First-principles data

With DFT-r2SCAN, we obtain for tetragonal Ge2HfNbSc2 (P-4m2, tetragonal) a volume per atom of 20 Å³ per atom.

With DFT-r2SCAN, we obtain for orthorhombic AlGaMg6 (Amm2, orthorhombic) a volume per atom of 21 Å³ per atom.

Calculations on tetragonal Rb4SeTe (P4/mmm, tetragonal) with DFT-r2SCAN yield a volume per atom of 48 Å³ per atom.

With DFT-PBEsol, we obtain for monoclinic BrC2N2Rb (C2/m, monoclinic) a volume per atom of 28 Å³ per atom.

Calculations on tetragonal Ag4Au (I4/m, tetragonal) (at a pressure of 2.5 GPa) with DFT-r2SCAN yield a volume per atom of 17 Å³ per atom.

With r2SCAN+D3(BJ), we obtain for monoclinic GaInSe2Te (Cm, monoclinic) (-0.75% (001) biaxial strain) a volume per atom of 28 Å³ per atom.

With DFT (LDA), we obtain for orthorhombic I2KLi (Cmcm, orthorhombic) a volume per atom of 34 Å³ per atom.

Calculations on trigonal SSeZn2 (P3m1, trigonal) with DFT-PBEsol yield a volume per atom of 21 Å³ per atom.

Calculations on Cd3Zn2S4Se (R3m) (-0.5% uniaxial strain along [11-20]) with DFT-PBEsol yield a volume per atom of 23 Å³ per atom.

With PET-OMat-S (machine-learned potential), we obtain for tetragonal Ni3Si (I4/mmm, tetragonal) a volume per atom of 11 Å³ per atom.

Calculations on Mo3N2 (R-3c) with PET-OMat-S (machine-learned potential) yield a volume per atom of 11 Å³ per atom.

With DFT-r2SCAN, we obtain for tetragonal AlSb (P42/mnm, tetragonal) a volume per atom of 31 Å³ per atom. Measurements on AlSb (F-43m) find a volume of 28.86 Å³/atom (diffraction).

With GAM, we obtain for orthorhombic Cs2KRbSSe (I212121, orthorhombic) a volume per atom of 46 Å³ per atom.

Calculations on tetragonal Pt3TaZn2 (P4/mmm, tetragonal) with r2SCAN-L yield a volume per atom of 15 Å³ per atom.

With SevenNet-0+D3(BJ) (machine-learned potential), we obtain for tetragonal CdF2I2Rb2 (I4/mmm, tetragonal) (-1% (001) biaxial strain) a volume per atom of 28 Å³ per atom.

With DFT (LDA), we obtain for ZnScSe2 (R-3m) a volume per atom of 19 Å³ per atom.